{"formula": "HBO2", "sg": "Pna2_1, no. 33", "xc": "r2SCAN meta-GGA", "formation energy per atom [eV per atom]": -1.93, "expt.": "HBO2 (phase not stated): formation enthalpy = -794.25 kJ/mol (298.15 K)"}
{"formula": "Rh2SrSb2", "sg": "P4/nmm, no. 129", "case": "no spin", "xc": "DFT (PBE)", "calculated band gap [eV]": 0.00}
{"formula": "Mo3Li4O8", "sg": "R3m, no. 160", "xc": "DFT (PBE)", "formation energy per atom [eV per atom]": -2.04}
{"formula": "IrOsGd", "sg": "Imma, no. 74", "xc": "r2SCAN meta-GGA", "magnetization M [Bohr magnetons per atom]": 2.24}
{"formula": "Mo6IrSi", "sg": "Pm-3", "xc": "DFT (PBE)", "atomic volume [Å³ per atom]": 15.2}
{"formula": "WPaRb2O6", "sg": "Fm-3m, no. 225", "xc": "HSE06 hybrid DFT", "calculated band gap [eV]": 1.35}
{"formula": "Au2KRb2Cl", "sg": "P-3m1, no. 164", "xc": "r2SCAN meta-GGA", "atomic volume [Å³ per atom]": 31.9}
{"formula": "Ir2Os2Ba2B", "sg": "Imm2, no. 44", "xc": "r2SCAN meta-GGA", "site magnetic moment (max.) [μ_B]": 0.46, "magnetization [T]": 0.00, "absolute DOS spin polarization at EF [%]": 0.0, "ferromagnetic stabilization energy relative to the lowest competing magnetic order [meV per magnetic atom]": -2}
{"formula": "TlFeC2O6", "sg": "R-3c, no. 167", "xc": "r2SCAN meta-GGA", "calculated smallest direct band-gap energy Eg,dir [eV]": 1.77}
{"formula": "FeK2O4", "sg": "P-3m1, no. 164", "xc": "r2SCAN meta-GGA", "formation energy per atom [eV per atom]": -1.53, "expt.": "FeK2O4 (Pnma): formation enthalpy = -1027 kJ/mol, or -1.521 eV/atom"}
{"formula": "NiAs-type CrSe", "sg": "P63/mmc", "xc": "a test of r²SCAN's magnetic order (no splitting calculated)", "HSE06 mean altermagnetic band splitting [eV]": 0.000}
{"formula": "FrFeCoAs2", "sg": "P4/nmm", "xc": "DFT (PBE)", "formation energy per atom [eV per atom]": -0.29}
{"formula": "LaMnGeH", "sg": "P4/nmm", "xc": "r2SCAN meta-GGA", "mass density [g/cc]": 6.26, "decomposition energy ΔEd (compound minus competing phases) [meV/atom]": -81, "cohesive energy of the solid [eV per atom]": 4.11, "DOS at EF [per eV per atom]": 0.02}
{"formula": "Be3LiNa2As3", "sg": "P3m1, no. 156", "xc": "r²SCAN+rVV10", "K0 [GPa]": 50}
{"formula": "VNiP", "sg": "Pnma", "xc": "r2SCAN meta-GGA", "mass density [g/cc]": 6.67, "decomposition energy ΔEd (compound minus competing phases) [meV/atom]": -38, "cohesive energy of the solid [eV per atom]": 5.07, "DOS at EF [per eV per atom]": 0.50}
{"formula": "delta′-NbN", "xc": "r²SCAN, at 300 K with vibrations", "r2SCAN volume at 300 K including vibrational effects [Å³ per atom]": 10.74, "expt.": "volume = 10.55 Å³/atom (diffraction)"}